indium(III) nitride / GGA-PBE (remark: doubtful) / c44 45.33 GPa / polycrystalline Poisson's ratio ν (Hill average) 0.315 / theoretical Vickers hardness (H_v, empirical model) 7.763 GPa / polycrystalline longitudinal elastic wave velocity v_l 5.353 km/s / polycrystalline transverse sound velocity 2.782 km/s / θ_D^el 367.1 K; vs measured: Knoop hardness = 1140 kgf/mm², or 11.18 GPa (wurtzite), Debye temperature = 674 K (300 K); InN (P63mc): C44 = 55 GPa (film, grazing-incidence inelastic x-ray scattering)
trigonal Sn2PbSeTe2 (P3m1, #156) / PET-OMat-S (machine-learned potential) / c44 17.30 GPa / polycrystalline Poisson's ratio ν (Hill average) 0.297 / polycrystalline longitudinal elastic wave velocity v_l 2.654 km/s / polycrystalline transverse sound velocity 1.426 km/s / θ_D^el 149.0 K
trigonal TaNb2P3 (P-3m1, #164) / MACE-MPA-0 (machine-learned potential) / c44 144.4 GPa / polycrystalline Poisson's ratio ν (Hill average) 0.278 / polycrystalline longitudinal elastic wave velocity v_l 5.631 km/s / polycrystalline transverse sound velocity 3.121 km/s / θ_D^el 418.9 K
InSbSe2Te (R3m) / PET-OMAD-S+D3(BJ) (machine-learned potential) / c44 18.47 GPa
hexagonal Ni2Mo (P63/mmc, #194) / PET-OMat-S (machine-learned potential) / c44 96.87 GPa / polycrystalline Poisson's ratio ν (Hill average) 0.304 / polycrystalline longitudinal elastic wave velocity v_l 6.183 km/s / polycrystalline transverse sound velocity 3.283 km/s / θ_D^el 474.9 K
Zn5HgS6 (P3m1) / PET-OMat-S (machine-learned potential) / c44 28.37 GPa / polycrystalline Poisson's ratio ν (Hill average) 0.296 / polycrystalline longitudinal elastic wave velocity v_l 4.747 km/s / polycrystalline transverse sound velocity 2.556 km/s / θ_D^el 306.8 K
trigonal InGa5P3As3 (P3m1, #156) / GFN1-xTB (tight binding) / c44 24.84 GPa
trigonal Ga2Al3BAs6 (P3m1, #156) / PET-OMAD-S (machine-learned potential) / c44 33.89 GPa / polycrystalline Poisson's ratio ν (Hill average) 0.277 / theoretical Vickers hardness (H_v, empirical model) 5.835 GPa / polycrystalline longitudinal elastic wave velocity v_l 5.319 km/s / polycrystalline transverse sound velocity 2.956 km/s / θ_D^el 353.6 K
rhombohedral Li2BiNbO6 (R-3, #148) / SevenNet-l3i5 (machine-learned potential) / c44 72.90 GPa / polycrystalline Poisson's ratio ν (Hill average) 0.273 / polycrystalline longitudinal elastic wave velocity v_l 5.958 km/s / polycrystalline transverse sound velocity 3.329 km/s / θ_D^el 485.5 K
trigonal Zn6S3Te2Se (P31m, #157) / PET-OMAD-S (machine-learned potential) / c44 21.94 GPa / polycrystalline Poisson's ratio ν (Hill average) 0.304 / polycrystalline longitudinal elastic wave velocity v_l 4.412 km/s / polycrystalline transverse sound velocity 2.340 km/s / θ_D^el 275.6 K
tetragonal CaZn2Ga2 (P4/nmm, #129) / PET-OMAD-S (machine-learned potential) / c44 38.80 GPa
hexagonal LaIr3Pb2 (P6/mmm, #191) / PET-MAD-S 1.6 (machine-learned potential) / c44 49.34 GPa / polycrystalline Poisson's ratio ν (Hill average) 0.306 / polycrystalline longitudinal elastic wave velocity v_l 3.939 km/s / polycrystalline transverse sound velocity 2.084 km/s / θ_D^el 251.0 K
BaAg2O2 (P-3m1) / SevenNet-l3i5 (machine-learned potential) / c44 21.19 GPa
hexagonal Co3Pd (P-6m2, #187) / EAM (force field) / c44 52.88 GPa / polycrystalline Poisson's ratio ν (Hill average) 0.355 / polycrystalline longitudinal elastic wave velocity v_l 5.132 km/s / polycrystalline transverse sound velocity 2.431 km/s / θ_D^el 353.6 K
rhombohedral ScIn3O6 (R3, #146) / SevenNet-0+D3(BJ) (machine-learned potential) / c44 57.77 GPa / polycrystalline Poisson's ratio ν (Hill average) 0.341 / polycrystalline longitudinal elastic wave velocity v_l 6.114 km/s / polycrystalline transverse sound velocity 3.002 km/s / θ_D^el 429.8 K
trigonal Ir2TlSn2 (P-3m1, #164) / PET-OMat-S (machine-learned potential) / c44 45.81 GPa